{"formula": "MoZrN2", "sg": "P-6m2, hexagonal", "xc": "MS-PBEl", "volume [Å³/atom]": 11}
{"formula": "SrAg4", "sg": "I4/mmm, tetragonal", "case": "biaxially strained by +1.6% in the (100) plane", "xc": "AM05", "volume [Å³/atom]": 23}
{"formula": "ordered GaSe0.75S0.25", "sg": "Cm, monoclinic", "case": "Cm ordering, 50% unlike pairs", "xc": "PET-OMat-S+D3(BJ) (machine-learned potential)", "volume [Å³/atom]": 24}
{"formula": "tetragonal YSi2", "experiment": "YSi2 (P6/mmm): volume 17.71 Å³/atom (diffraction)", "xc": "PET-OMat-S (machine-learned potential)", "volume [Å³/atom]": 19}
{"formula": "CoPd2IrGe8", "sg": "C2, monoclinic", "case": "under an applied pressure of 6 GPa", "xc": "DFT (PBEsol)", "volume [Å³/atom]": 15}
{"formula": "ZrCoGe2", "sg": "P4/nmm, tetragonal", "xc": "DFT (PBEsol)", "volume [Å³/atom]": 16}
{"formula": "Ag5Si", "sg": "P-62m, hexagonal", "xc": "DFT (LDA)", "volume [Å³/atom]": 16}
{"formula": "Sr2MgMoO6", "sg": "P-1", "experiment": "volume 12.29 Å³/atom (diffraction)", "xc": "AM05", "volume [Å³/atom]": 12}